DFT results

At the DFT-r2SCAN level, the (310) antiperovskite PdFe3N surface shows a surface energy of 1.92 J m⁻².

At the DFT-r2SCAN level, Al7Ta6 in R-3m, rhombohedral shows a calculated bandgap of 0.00 eV.

At the r²SCAN+rVV10 level, PtBiS in P2_13, cubic (remark: another defect is cheaper) shows a minimum swap energy ΔE_swap over pairs of unlike atoms of 2.75 eV.

According to r²SCAN+rVV10, CaVO2 in R-3m has a net magnetization of 0.00 Bohr magnetons per atom.

At the DFT-r2SCAN level, Ti9ZrSc8B36 in R-3m, rhombohedral shows a D_calc of 4.22 g/cm^3, an energy relative to the most stable decomposition products of 2 meV per atom, a cohesive energy per atom of 6.63 eV per atom and a density of states at the Fermi level of 0.22 per eV per atom.

According to DFT-r2SCAN, MgHgS2 in P-4m2 has a formation energy from the elements of -0.92 eV per atom.

According to r²SCAN+rVV10, CdAl4Sb4S in I-4 has a formation energy from the elements of -0.30 eV per atom.

According to AMSET (on r²SCAN's bands), Zn15Cd16PbSe32 in I-4m2, tetragonal (light: sun, lifetime: 1, gap: HSE06, bands: semilocal) has an electron mobility μn in the solar cell of 238.2 cm2/V·s and a hole mobility in the cell of 2.9 cm2/V·s.

At the DFT-r2SCAN level, RhTaSi in Pnma, orthorhombic shows a D_calc of 11.92 g/cm^3, an energy relative to the most stable decomposition products of -150 meV per atom, a cohesive energy per atom of 6.88 eV per atom and a density of states at the Fermi level of 0.17 per eV per atom.

According to r²SCAN+rVV10, Tl2ZnGeTe4 in I-42m has a bulk modulus B0 of 29 GPa.

At the DFT-r2SCAN level, MgTiGa2 in P4/mmm shows a calculated bandgap of 0.00 eV.

According to DFT-HSE06, Gd2S3-type Y2O3 in Pnma has a calculated bandgap of 4.27 eV. As measured, Y2O3 (Ia-3) has a band gap of 5.6 eV (approximate value).

At the r²SCAN, for its lowest face level, Hf4CaN5 in R-3m, rhombohedral shows a γs of 1.45 J m⁻² and a work function of 1.93 eV.

According to HSE06+D3, As2Te3 in C2/m, monoclinic has a volume per atom of 26.6 Å³ per atom. In the lab, As2Te3 (C2/m) shows a volume of 28.25 Å³/atom (diffraction).

At the DFT-r2SCAN level, Co2Ta3Ti in Fmm2, orthorhombic shows a D_calc of 13.00 g/cm^3, an energy relative to the most stable decomposition products of 59 meV per atom, a cohesive energy per atom of 6.50 eV per atom and a density of states at the Fermi level of 0.82 per eV per atom.

At the DFT-HSE06 level, Na4SiO4 in P-1, triclinic shows a calculated smallest valence-to-conduction band separation at the same k-point of 5.18 eV.